DFT results

We ran DFT (r2SCAN) on tetragonal potassium manganese sulfide (KMnS<sub>2</sub>) (space group I-42d, tetragonal) and found that its density is 2.75 g/cm^3, its signed distance to the hull of all other phases (positive above) is 76 meV/atom and its cohesive energy is 3.60 eV per atom.
We ran hybrid DFT (HSE06) on monoclinic lutetium silver fluoride (LuAgF<sub>4</sub>) (space group P2<sub>1</sub>/m, monoclinic) and found that its magnetization M is 0.00 Bohr magnetons per atom.
When monoclinic Mg(SO<sub>3</sub>F)<sub>2</sub>·4H<sub>2</sub>O (space group C2/m, monoclinic) is calculated with r2SCAN+rVV10, the density is 2.21 g/cm^3, the signed distance to the hull of all other phases (positive above) is 54 meV/atom and the cohesive energy is 3.98 eV per atom.
When LiCdP (space group P63mc) is calculated with r2SCAN+rVV10, the V/N is 18.6 A^3/atom.
We ran DFT (r2SCAN) on Na9Sr3Ni3MoF24 (space group P1) (remark: the magnetic order is undecided) and found that its maximum local magnetic moment is 1.71 μ_B, its μ<sub>0M</sub> is 0.20 T and its energy gain of the FM state over the most stable alternative spin configuration is 0.0 meV per magnetic atom.
When monoclinic rubidium sodium iron oxide (RbNaFe<sub>2</sub>O<sub>4</sub>) (space group C2, monoclinic) is calculated with DFT (PBE), the ΔH<sub>f</sub> is -1.48 eV per atom.
When orthorhombic Te<sub>4</sub>O<sub>11</sub>F<sub>2</sub> (space group C222<sub>1</sub>, orthorhombic) is calculated with DFT (r2SCAN), the modulus of elasticity in shear is 96 GPa and the tensile modulus is 233 GPa.
When monoclinic KLaMnWO<sub>6</sub> (space group P2<sub>1</sub>/m, monoclinic) is calculated with r2SCAN+rVV10, the density is 6.67 g/cm^3, the signed distance to the hull of all other phases (positive above) is -24 meV/atom and the cohesive energy is 6.17 eV per atom.
We ran hybrid DFT (HSE06) on tetragonal Cs<sub>2</sub>PbSeBr<sub>6</sub> (space group I4/m, tetragonal) and found that its calculated lowest direct bandgap is 1.76 eV.
When Na2ZnSiS4 (space group Pmn21) is calculated with r2SCAN+rVV10, the V/N is 22.3 A^3/atom.
When monoclinic Ca<sub>2</sub>MgSi<sub>2</sub>O<sub>7</sub> (space group C2/c, monoclinic) is calculated with hybrid DFT (HSE06), the ΔH<sub>f</sub> is -3.02 eV per atom. In the lab, Ca2MgSi2O7 (P-421m) shows a formation enthalpy of -3875.2 kJ/mol (298 K).
We ran hybrid DFT (HSE06) on RbSrBi (space group P4/nmm) and found that its calculated VBM–CBM gap is 1.19 eV.
We ran DFT (PBE) on tetragonal bismuth nickel manganese oxide (Bi<sub>2</sub>NiMnO<sub>6</sub>) (space group I4/m, tetragonal) and found that its magnetization M is 0.50 Bohr magnetons per atom. In experiments on Bi2NiMnO6 (monoclinic rock-salt ordered double perovskite, C2), the saturation moment per atom is 0.41 μB (ceramic, 5 K, SQUID magnetometry).
We ran hybrid DFT (HSE06) on rhombohedral rubidium platinum selenide (RbPt<sub>2</sub>Se<sub>3</sub>) (space group R-3m, rhombohedral) and found that its calculated lowest direct bandgap is 1.68 eV.
When monoclinic lead mercury sulfide (Pb<sub>4</sub>HgS<sub>5</sub>) (space group C2, monoclinic) is calculated with r2SCAN+rVV10, the magnetization M is 0.00 Bohr magnetons per atom.
We ran DFT (r2SCAN) on Ca2Fe3O8 (space group P-1) and found that its maximum local magnetic moment is 3.03 μ_B, its μ<sub>0M</sub> is 0.00 T and its energy gain of the FM state over the most stable alternative spin configuration is -164 meV per magnetic atom.
When tetragonal SrGaSn<sub>2</sub> intermetallic (space group P4/nmm, tetragonal) is calculated with DFT (r2SCAN), the density is 5.64 g/cm^3, the signed distance to the hull of all other phases (positive above) is 127 meV/atom, the cohesive energy is 3.14 eV per atom and the Fermi-level density of states is 0.41 per eV per atom.
When cubic cesium rubidium bismuth chloride (Cs<sub>2</sub>RbBiCl<sub>6</sub>) (space group Fm-3m, cubic) is calculated with r2SCAN+rVV10, the ΔH<sub>f</sub> is -1.91 eV per atom.
When phase II KNO<sub>3</sub> is calculated with DFT (PBE), the density is 1.97 g/cm^3. In experiments on it, the density is 2.11 g/cm³ (orthorhombic, 298 K).
We ran r2SCAN+rVV10 on TlSe-type InTe and found that its density is 6.28 g/cm^3, its signed distance to the hull of all other phases (positive above) is 67 meV/atom, its cohesive energy is 2.95 eV per atom and its Fermi-level density of states is 0.02 per eV per atom. In the lab, InTe (I4/mcm) shows a density of 6.29 g/cm³ (tetragonal).
When tetragonal MgIn<sub>2</sub>Po<sub>4</sub> (space group I-4, tetragonal) is calculated with r2SCAN+rVV10, the density is 6.85 g/cm^3, the signed distance to the hull of all other phases (positive above) is -15 meV/atom and the cohesive energy is 2.82 eV per atom.
When monoclinic actinium manganese palladium oxide (Ac<sub>2</sub>MnPdO<sub>6</sub>) (space group P2<sub>1</sub>/c, monoclinic) is calculated with r2SCAN+U, the ΔH<sub>f</sub> is -2.62 eV per atom.
When orthorhombic La<sub>3</sub>NS<sub>3</sub> (space group Pnma, orthorhombic) is calculated with DFT (r2SCAN), the magnetization M is 0.00 Bohr magnetons per atom.
When tetragonal Lu<sub>2</sub>ThSeO<sub>8</sub> (space group I-4, tetragonal) is calculated with the learned potential PET-MAD, at its own relaxed structure and not DFT's, the volume after relaxation with a machine learning potential is 12.87 A^3/atom, the formation energy from a machine learning potential at its own optimized geometries is -2.899 eV per atom and the formation energy with respect to competing phases, with relaxations and energies from the same ML interatomic potential is 35 meV/atom.